Simulation summary

As measured, Ni3Fe (Pm-3m) has a volume of 11.14 Å³/atom (diffraction). awaruite (Ni₃Fe) was studied in optB88-vdW, where its atomic volume equals 11.0 Å^3/atom.
GaBAs2 (space group R3m) was studied in PBEsol, where its atomic volume equals 17.9 Å^3/atom.
Within PBE, intermetallic Fe₂Pt₃Ni₃ (space group No. 12) is found to have an atomic volume of 13.1 Å^3/atom.
Within SevenNet-0 (machine-learned potential), SrSe₂ (strontium selenide) (space group No. 140) is found to have an atomic volume of 28.5 Å^3/atom.
SiPBr (space group No. 46) was studied in PBE+D3(BJ), where its atomic volume equals 26.2 Å^3/atom.
LiRhPtBi (space group F-43m) was studied in PBEsol, where its atomic volume equals 16.3 Å^3/atom.
ordered PbHf₀.₅Ti₀.₅O₃ (space group No. 123) was studied in LAK, where its atomic volume equals 13.4 Å^3/atom.
Within PBEsol, Co₃Ni₂Si₁₀ (cobalt nickel silicide) (space group No. 71) ((001) in-plane biaxial strain of -2%) is found to have an atomic volume of 12.3 Å^3/atom.
Within MACE-MPA-0 (machine-learned potential), MgZnW2O8 (space group P2) (+2% biaxial strain in the (001) plane) is found to have an atomic volume of 11.9 Å^3/atom.
When KH (Fm-3m) is measured, the volume is 23.15 Å³/atom (diffraction). KH (space group Fm-3m) was studied in PBEsol, where its atomic volume equals 21.6 Å^3/atom.
ordered Ge₀.₅SiSn₀.₅C (space group No. 44) (at 3 GPa) was studied in PBEsol, where its atomic volume equals 14.6 Å^3/atom.
In experiments on unstrained SiO2 (P3221), the volume is 12.54 Å³/atom (diffraction). Within BKS (force field), SiO₂ (space group No. 5) (-3% [010] uniaxial strain) is found to have an atomic volume of 17.4 Å^3/atom.
In experiments on MoAl3 (Cm), the volume is 15.11 Å³/atom (diffraction). Within EAM (force field), intermetallic MoAl₃ (space group No. 139) (remark: doubtful: it relaxed to a cell whose proportions differ from the given one's by over 8%) is found to have an atomic volume of 17.0 Å^3/atom.
Within LDA, Al2PAs (space group R3m) (+0.5% uniaxial strain along [0001]) is found to have an atomic volume of 21.4 Å^3/atom.
Measurements on unstrained KLiTe (P4/nmm) find a volume of 30.12 Å³/atom (diffraction). Within PBE, KLiTe (potassium lithium telluride) (space group No. 129) ((001) in-plane biaxial strain of -1%) is found to have an atomic volume of 30.0 Å^3/atom.
Within PET-MAD-S 1.6+D3(BJ) (machine-learned potential), ordered Cd₀.₅Zn₀.₅S (space group No. 115) is found to have an atomic volume of 21.9 Å^3/atom.